AlAsO4 (P3221): calculated and measured properties

Volume. Calculations give 14.5 Å³/atom with SevenNet-l3i5 (machine-learned potential), 13.77 Å³/atom with r2SCAN, 13.72 Å³/atom with rSCAN, 13.69 Å³/atom with SevenNet-l3i5+D3(BJ) (machine-learned potential), 14.58 Å³/atom with PBE, 13.42 Å³/atom with PBE+D3(BJ) and 13.9 Å³/atom with PBEsol. Experiment gives 13.68 Å³/atom (diffraction) and 13.63 Å³/atom (293 K, diffraction).

Bulk modulus. Calculations give 30.7 GPa with SevenNet-l3i5 (machine-learned potential), 30.19 GPa with PBEsol and 34 GPa with r2SCAN. In the lab it is 36 GPa (low-quartz type, single crystal, single-crystal X-ray diffraction in diamond-anvil cell).

Density. Calculations give 3.33 g/cm³ with r2SCAN, 3.304 g/cm³ with PBEsol and 3.15 g/cm³ with PBE. Experiment gives 3.25 g/cm³ and 3.32 g/cm³ (alarsite).

Formation energy. Calculations give -2.228 eV/atom with rSCAN, -1.988 eV/atom with SevenNet-l3i5+D3(BJ) (machine-learned potential), -2.175 eV/atom with r2SCAN, -1.976 eV/atom with SevenNet-l3i5 (machine-learned potential), -1.906 eV/atom with PBE, -1.849 eV/atom with PBE+D3(BJ) and -2.033 eV/atom with PBEsol. In the lab it is -1431.1 kJ/mol, or -2.4721 eV/atom (formation enthalpy, 298.15 K).

Lattice constant c. Calculations give 11.48 Å with PBE and 11.33 Å with PBEsol. Measurements give 11.24 Å (hexagonal), 11.23 Å (trigonal), 11.228 Å (low-quartz type, single crystal, 300 K, single-crystal X-ray diffraction) and 11.215 Å (173 K, diffraction).

Lattice constant a. Calculations give 5.05 Å with PBEsol and 5.137 Å with PBE. Experiment gives 5.027 Å (293 K, diffraction) and 5.04 Å (quartz type (C8)).